Within PET-OMAD-S (machine-learned potential), CsNiCl3-type cesium cadmium tribromide is found to have a volume of 33.7 A^3/atom. As measured, CsCdBr3 (P63mc) has a volume of 34.87 Å³/atom (293 K, diffraction). Within GGA-PBEsol, SbGaS2Te (Imm2) is found to have a volume of 29.0 A^3/atom. BaZrSi2O7 (#74) was studied in GGA-PBEsol, where its volume equals 10.7 A^3/atom. Lu2TaNbO8 (C222) (at 3 GPa) was studied in PET-OMAD-S+D3(BJ) (machine-learned potential), where its volume equals 13.9 A^3/atom. Within SevenNet-0 (machine-learned potential), rock-salt VC (Fm-3m) is found to have a volume of 9.0 A^3/atom. Experimentally, it has a volume of 9.14 Å³/atom (diffraction). Within PET-OMAD-S (machine-learned potential), ZrRuBi (#189) (under 2 GPa) is found to have a volume of 19.3 A^3/atom. beta-disodium disulfide was studied in PET-OMAD-S (machine-learned potential), where its volume equals 21.7 A^3/atom. Measurements on NaS (R-3m) find a volume of 26.23 Å³/atom (diffraction). Within GGA-PBEsol, InSbS2 (#166) is found to have a volume of 23.6 A^3/atom. Within BLYP, La2NiZnS6 (R-3) (at 4 GPa) is found to have a volume of 20.6 A^3/atom. Within GGA-PBEsol, Cu2O (Pn-3m) (+1% uniaxial strain along [110]) is found to have a volume of 12.8 A^3/atom. Experimentally, unstrained Cu2O (Pn-3m) has a volume of 12.96 Å³/atom (diffraction). Within optB88-vdW, InGaN2 (R-3m) is found to have a volume of 11.7 A^3/atom. Within r2SCAN+D3(BJ), LaYAl2O6 (#155) (ε_[11-20] = +1.2%, uniaxial) is found to have a volume of 10.5 A^3/atom.